| formula | space group | case | experiment | functional | remark | result |
|---|---|---|---|---|---|---|
| Sc$_4$BBrCl$_4$ | C2/m | - | - | PBEsol | - | volume 21 Å³/atom |
| Sr$_6$AlSb$_2$(10$\bar{1}$0) surface | P$\bar{6}$2m | 22.4 Å film | - | PET-OMat-S (machine-learned potential) | - | surface energy 0.3 J/m2 |
| Mg$_2$Au$_3$Ag$_4$ | C2/m | - | - | r2SCAN-L | doubtful: it includes the strain energy of another functional's geometry | formation energy -0.2 eV/atom |
| K3NaAu2Bi2 | Pm | In substituting for Au, 1 in 8 | - | r2SCAN | - | lattice constant a 6.363 Å; lattice constant b 6.349 Å; lattice constant c 6.883 Å; change in volume per atom 0.619 % |
| copper chromium disulfide | R3m | - | CuCrS2 (R3m): band gap 0.83 eV (nanostructure, UV-vis-NIR absorption) | AM05 | doubtful: the gap is so narrow that the bands may be crossed or inverted | calculated band gap 0.1 eV |
| uranyl fluoride | R$\bar{3}$m | 2D form, 3 layers | - | CHGNet 0.3.0+D3(BJ) (machine-learned potential) | - | cleavage energy 0.1 J/m2 |
| CdTaNbO$_6$ | Cm | - | - | r2SCAN | - | transverse speed of sound in a polycrystal 2.776 km/s; elastic Debye temperature 389.0 K |
| NaAg3ZrSe3S | R3m | - | - | HSE06 | - | bulk modulus 29 GPa |
| SrTiO3 | P21/m | (010) surface, 7.7 Å film | bulk SrTiO3 (perovskite, Pm-3m): smallest direct gap 3.75 eV (ellipsometry) | HSE12s | - | calculated smallest direct gap 5.481 eV |
| Ti5Ga2N3 | R-3m | Hf substituting for Ti (site 1 of 3), 20% Hf | - | HSE06 | - | density of states within about 0.4 eV of the Fermi level 0.348 states/eV per atom |
| SbSeS | Cm | - | - | LDA | doubtful: it includes the strain energy of another functional's geometry | energy of mixing from SbSe2 and SbS2 in the C2/m structure 10.38 meV/atom |
| ZrCr2Al4 | I4/mmm | - | - | r2SCAN | - | lattice constant a 6.455 Å; lattice constant c 4.997 Å |
| ZrMnPt2 | I-4m2 | (100) surface, 5.9 Å film | - | vdW-DF-C09 | doubtful: it includes the strain energy of another functional's geometry | surface energy 2.7 J/m2 |
| HfZrNbN$_3$ | P$\bar{6}$m2 | point defect V$_{Zr}$[0], 48-atom cell | - | r2SCAN+SOC | - | density of states within about 0.4 eV of the Fermi level 0.275 states/eV per atom |
| CoPt2Ni4 | R3m | (11-20) surface, 3.9 Å film | - | SevenNet-l3i5 (machine-learned potential) | - | surface energy 2.1 J/m2 |
| Y$_4$MnRe$_5$Ni$_2$Si$_8$ | I$\bar{4}$2m | - | - | r2SCAN | - | formation energy -0.6 eV/atom |